Computed values

Task: estimate the SevenNet-0 (machine-learned potential) result for trigonal LaAg2InO4 (#164).
Answer: volume 17.7 Å³ per atom

Q: What does HSE06 hybrid DFT give for orthorhombic TiNb2Sb (#40)?
A: The calculated band gap is 0.00 eV.

Q: What does PET-MAD-S 1.6 (machine-learned potential) give for tetragonal Pb3SSe2 (#139)?
A: The volume is 28.6 Å³ per atom.

Task: estimate the rev-vdW-DF2 result for Ni5As (Cmmm) (remark: doubtful: it includes the strain energy of another functional's geometry).
Answer: formation energy -0.10 eV per atom

Task: estimate the HISS result for rhombohedral MgHgIrCu3 (#160).
Answer: calculated band gap 0.00 eV

Task: estimate the SevenNet-l3i5 (machine-learned potential) result for Sc2ZrGa (P4/mmm).
Answer: bulk modulus 56 GPa

Task: estimate the r2SCAN meta-GGA result for tetragonal La5Ag (#123) (ε_biax = +3% in the (110) plane, all other strains zero).
Answer: mean distance to the nearest neighbour 3.521 Å, shortest distance from Ag to its first shell of neighbours 3.293 Å and longest distance from Ag to its first shell of neighbours 3.360 Å

Q: What does DFT-LDA give for monoclinic Mg3ZnGe4O12 (#5) (remark: doubtful: it includes the strain energy of another functional's geometry)?
A: The formation energy is -2.29 eV per atom.

Q: What does HSE06 hybrid DFT give for tetragonal Ti2MoAl (#131)?
A: The density of states within about 0.2 eV of the Fermi level is 1.034 states/eV per atom.

Task: estimate the PBEsol+U result for trigonal MgBeZn2Se4 (#156).
Answer: calculated band gap 2.05 eV

Task: estimate the GW (G₀W₀@PBEsol) result for In7NP6 (I-4m2).
Answer: calculated band gap 0.61 eV

Task: estimate the r2SCAN meta-GGA result for monoclinic Na2HfBr6 (#12) (remark: without LO-TO splitting).
Answer: highest zone-center phonon 200 cm⁻¹

Task: estimate the PET-OMat-S (machine-learned potential) result for BaPtAs (P-6m2).
Answer: formation energy -0.96 eV per atom

Task: estimate the M06-SX result for Ag3AsO4 (P-43n).
Answer: calculated smallest direct gap 1.685 eV
As measured, it has an optical gap of 1.55 eV (from a Tauc plot for direct transitions, at an unstated temperature, by diffuse reflectance, on a powder).

Task: estimate the PET-OMat-S (machine-learned potential) result for Ag2HgSnSTe3 (Cm) (at 8 GPa).
Answer: volume 25.9 Å³ per atom

Task: estimate the DFT (PBEsol) result for cubic NbCoSi (#216) (uniaxial [111] strain of +1.5%).
Answer: lowest optical phonon at the zone centre (negative if imaginary) 282.9 cm⁻¹

Task: estimate the r2SCAN meta-GGA result for KMg4Sb3 (R-3m) (+2% biaxial strain in the (0001) plane) (remark: without LO-TO splitting).
Answer: highest zone-center phonon 308 cm⁻¹

Q: What does HSE06+D3(BJ) give for monoclinic CuAlTe2 (#6) (at 0.5 gigapascals) (remark: doubtful)?
A: The lowest optical phonon at the zone centre (negative if imaginary) is 52.41 cm⁻¹.

Q: What does PET-OMAD-S (machine-learned potential) give for zinc-blende InN?
A: The volume is 15.5 Å³ per atom.
In the lab, InN (P63mc) shows a volume of 15.39 Å³/atom (diffraction).

Q: What does r2SCAN meta-GGA give for monoclinic In2GaAsPSb (#8) ([100]–[010] shear strain: +1.12%)?
A: The energy relative to the unstrained cell is 0.274 meV/atom and the shear stress is 0.283 GPa.

Q: What does DFT (PBEsol) give for monoclinic SrCaO4 (#13)?
A: The hole mass (harmonic mean over directions) is 1.482 m_e, the shear modulus (Hill average) is 40.06 GPa, the Young's modulus (Hill average) is 104.0 GPa, the highest zone-centre vibration of the computed cell is 886.2 cm⁻¹, the energy of mixing from SrO2 and CaO2 in the C2/c structure is 12.21 meV/atom and the Poisson's ratio (Hill average) is 0.298.

Q: What does mTASK give for orthorhombic K2Li2SnTe4 (#42)?
A: The electron effective mass is 0.62 electron masses.

Q: What does PBEsol+DMFT give for Pd4CuIn (P3m1)?
A: The largest lasting moment of a d shell in the paramagnet is 0.106 μB, the largest instantaneous moment of a d shell is 0.661 μB and the mass enhancement of the quasiparticles is 1.140.

Q: What does DFT (PBEsol) give for ε-Ti2N (P42/mnm)?
A: The density is 5.048 g/cm³, the mean distance to the nearest neighbour is 2.058 Å, the lattice constant a is 4.903 Å, the lattice constant c is 3.003 Å and the mean distance from the Ti site to its 3 nearest neighbours is 2.059 Å.
As measured, Ti2N (P42/mnm) has a density of 4.91 g/cm³ (X-ray density) and a = 4.943, c = 3.036 Å (anti-rutile type, 298 K).

Task: estimate the r2SCAN meta-GGA result for tetragonal Cs4TlBr5 (#79) (biaxially strained by +0.5% in the (001) plane).
Answer: lowest optical phonon at the zone centre (negative if imaginary) 27.92 cm⁻¹, mean electronic relative permittivity 2.699, long-wavelength refractive index (mean over directions) 1.643 and birefringence (extraordinary less ordinary index) -0.001

Task: estimate the MACE-MPA-0 (machine-learned potential) result for Zr4SiC2Sb (P-6m2).
Answer: volume 17.0 Å³ per atom

Task: estimate the MACE-MPA-0 (machine-learned potential) result for orthorhombic In4NAs3 (#38) (biaxially strained by -0.75% in the (001) plane).
Answer: volume 25.4 Å³ per atom

Q: What does DFT (PBEsol) give for tetragonal La2InAl (#123)?
A: The bulk modulus is 54 GPa.

Q: What does HSE06 hybrid DFT give for AlAsTe2 (R3m)?
A: The calculated band gap is 0.00 eV.

Task: estimate the PET-OMAD-S (machine-learned potential) result for tetragonal SrMgAg5 (#119) (uniaxial [001] strain of +1.5%) (remark: without LO-TO splitting).
Answer: highest zone-center phonon 261 cm⁻¹

Task: estimate the DFT-LDA result for monoclinic Na4H2O2BrCl (#6).
Answer: volume 14.6 Å³ per atom

Task: estimate the r2SCAN+D4 result for tetragonal CaGa3Al4 (#123).
Answer: calculated band gap 0.00 eV